LiMg₄Sn₂B₆ in P3̄m1 | anisotropic Eliashberg theory in r²SCAN | Tc (anisotropic Eliashberg, r2SCAN) 42.6 K
ZrSn in Fm3̄m | r²SCAN+rVV10 | theoretical energy band gap 0.0 eV
TlBiTi2O6 in I4mm | HSE | theoretical Eg^dir 3.01 eV
AlTi₄N₃ MAX phase | r²SCAN | V/N 11 Å³ per atom; vs expt.: volume 11.33 Å³/atom (diffraction)